| crystal | space group | case | method | result | lab value |
|---|---|---|---|---|---|
| cubic Cd2 Pt1 | Fm-3m | - | revPBE+SOC | density of states within about 0.2 eV of the Fermi level 0.325 states/eV per atom; mean Fermi velocity 9.981 10⁵ m/s | - |
| rhombohedral ordered Hf0.5Zr0.5C | R-3m | +2% biaxial strain in the (0001) plane | LDA | density of states within about 0.2 eV of the Fermi level 0.147 states/eV per atom; energy relative to the unstrained cell 15.30 meV/atom; mean in-plane stress, positive in tension 10.00 GPa | - |
| rhombohedral Al7 B1 P8 | R3m | - | GGA-PBEsol | density 2.394 g/cm³; mean distance to the nearest neighbour 2.290 Å; lattice constant a 3.790 Å; lattice constant c 74.84 Å; mean distance from the B site to its 4 nearest neighbours 2.193 Å | - |
| β-quartz SiO2 | - | - | GW (G0W0@PBEsol) | theoretical band gap 8.67 eV | SiO2 (P3221): optical gap 8.5 eV (the onset of absorption, not the exciton's peak, at 80 K, by optical absorption, on a single crystal) |
| rhombohedral C2 Ca1 K2 O6 | R-3m | -1% biaxial strain in the (10-10) plane | GGA-PBEsol | theoretical smallest direct gap 4.420 eV | - |
| rhombohedral In1 N5 Sc2 Y2 | R3m | - | MACE-MPA-0 (machine-learned potential) | volume 13.1 Å³ per atom | - |
| BAs | - | sheet | GFN1-xTB (tight binding) | theoretical band gap 0.48 eV | - |
| Re1 Se4 V1 | - | nanosheet, on the lattice of VReS4 | GGA-PBEsol | theoretical band gap 0.93 eV | - |
| trigonal Al1 B3 N4 | P3m1 | +2% biaxial strain in the (11-20) plane | GGA-PBEsol | hole mass (harmonic mean over directions) 0.919 m_e | - |
| Ruddlesden-Popper Sr2MnO4 | - | +1.6% biaxial strain in the (001) plane | PBE+U | magnetic moment 0.00 μB per atom | - |
| TlAlZr2O6 | Amm2 | on the lattice of TlGaZr2O6 | HSE06@PBE | theoretical smallest direct gap 3.840 eV | - |
| TiMoCo6 | P-6m2 | +2.4% biaxial strain in the (0001) plane | r²SCAN | strain normal to the (0001) plane -1.355 % | - |